{"formula": "wurtzite SiGe", "sg": "P63mc", "xc": "DFT (LDA)", "computed smallest direct gap [eV]": 0.416}
{"formula": "Cu2InGaS4", "sg": "I-42m", "case": "at 4.5 GPa", "xc": "DFT-r2SCAN", "computed smallest direct gap [eV]": 0.810}
{"formula": "BaSrBiSbO6", "sg": "F-43m", "xc": "vdW-DF-cx", "computed smallest direct gap [eV]": 2.524}
{"formula": "Cd6TiO8", "sg": "Fm-3m, No. 225", "case": "under 2 GPa", "xc": "LC-ωPBE", "computed smallest direct gap [eV]": 6.934}
{"formula": "KCl2", "sg": "C2/m, No. 12", "xc": "OFR2", "computed smallest direct gap [eV]": 2.761}
{"formula": "N-niobium(V) oxide", "case": "(100) biaxial strain, ε = -1.5%", "xc": "HISS", "computed smallest direct gap [eV]": 4.378, "experiment": "unstrained Nb2O5 (orthorhombic T-phase, Pbam): band gap = 3.42 eV (powder, UV-vis spectroscopy)"}
{"formula": "spinel zinc gallate", "sg": "Fd-3m, No. 227", "case": "(001) biaxial strain, ε = +0.5%", "xc": "rSCAN", "computed smallest direct gap [eV]": 3.320}
{"formula": "carbon diselenide (CSe2)", "sg": "P42/mnm, No. 136", "xc": "B3LYP", "computed smallest direct gap [eV]": 3.713}
{"formula": "Na2BiSbO4", "sg": "C2, No. 5", "xc": "DFT-r2SCAN", "computed smallest direct gap [eV]": 1.525}
{"formula": "β-PbO", "sg": "Pbcm", "case": "+2.4% biaxial strain in the (100) plane", "xc": "DFT-HSE06", "computed smallest direct gap [eV]": 3.261, "experiment": "unstrained PbO (P4/nmm): smallest direct gap = 2.84 eV (300 K, optical absorption)"}
{"formula": "Pb2SnS3", "sg": "Amm2, No. 38", "case": "uniaxial strain ∥ [001]: -1.5%", "xc": "PBEsol0", "computed smallest direct gap [eV]": 1.709}
{"formula": "InGa3BP5", "sg": "R3m", "case": "-2.25% biaxial strain in the (11-20) plane", "xc": "evGW0@r2SCAN", "remark": "doubtful: the result may owe much to the strain of another method's geometry", "computed smallest direct gap [eV]": 0.854}